MACE-MPA-0 (machine-learned potential) gives Ti3Mo2Al in P4/mmm an average volume per atom of 16 Å³/atom.
HSE06+D3(BJ) predicts that C₄H₆I₂N₂Zn in Cmcm has an average volume per atom of 17 Å³/atom. Experiment gives C4H6I2N2Zn (Cmcm) a volume of 17.37 Å³/atom (220 K, diffraction).
DFT-PBEsol gives CrMoP₈ in C2 an average volume per atom of 15 Å³/atom.
BEEF-vdW predicts that LaBi2O4I in P4/mmm has an average volume per atom of 20 Å³/atom. When LaBi2O4I (P4/mmm) is measured, the volume is 19.32 Å³/atom (diffraction).